Formula, Symmetry, Case, measured, Functional, Remark, Average volume per atom [Å³/atom]
MoFe, Cmme, -, -, EAM (force field), -, 13.9
AlAs3In6P4, R3m, -0.5% strain applied along the [0001] axis, -, GFN1-xTB (tight binding), -, 26.1
CaMgS2, Imma, -, -, PBEsol, -, 19.9
MgPtAgGa, F-43m, at 8 GPa, -, optB88-vdW, -, 15.8
Ba2CuHgO4, P4/mmm, -3% (001) biaxial strain, -, MACE-MPA-0 (machine-learned potential), -, 18.3
Mo2SSe2Te, P2_1/m, -1.2% (001) biaxial strain, -, PET-OMAD-S+D3(BJ) (machine-learned potential), -, 19.0
MoO6W, P4mm, -1% (001) biaxial strain, -, PBE, -, 14.4
Ca2FN, P-3m1, -, -, SevenNet-0 (machine-learned potential), -, 16.1
Cu2O4SnZn, P-3m1, at 4 GPa, -, LDA, -, 12.2
WC-type CTa, -, at 3 GPa, CTa (Fm-3m) at ambient pressure: volume 11.04 Å³/atom (diffraction), SevenNet-0 (machine-learned potential), -, 11.5
CSTl2V, P-6m2, -, -, PBEsol, -, 19.4
Cd3MnO4, Pm-3m, -4.5% strain applied along the [001] axis, -, PBEsol, -, 12.4
AlIn5P6, Cm, -, -, PBE, -, 25.3
AsBrMo, P-6m2, -, -, rev-vdW-DF2, -, 20.0
Al2LuO6Y, R32, at 3 GPa, -, PBE, -, 10.1
As4Na2NbTa, C2/m, -, -, PBE, -, 21.0
C1b MnPtSn, -, at 12 GPa, MnPtSn (F-43m) at ambient pressure: volume 20.47 Å³/atom (diffraction), r2SCAN, -, 18.3
BePb2SrTi, P4/nmm, -0.75% (001) biaxial strain, -, PBE, -, 24.5
Ni3Cu3Sn2, R-3m, at 5 GPa, -, PBEsol, -, 12.7
DyLiPd4, F-43m, -, -, PET-OMat-S (machine-learned potential), -, 17.9
CrO6VW, P-42_1m, -1.2% (001) biaxial strain, -, PBEsol, -, 10.1
SnC6, P6/mmm, -, -, PBEsol, doubtful: it relaxed to a cell whose proportions differ from the given one's by over 8%, 15.2
cristobalite-type BPO4, I-4, -, volume 10.38 Å³/atom (diffraction), WC, -, 10.7
InLuV, Fmm2, +1.5% (010) biaxial strain, -, MACE-MPA-0 (machine-learned potential), -, 22.0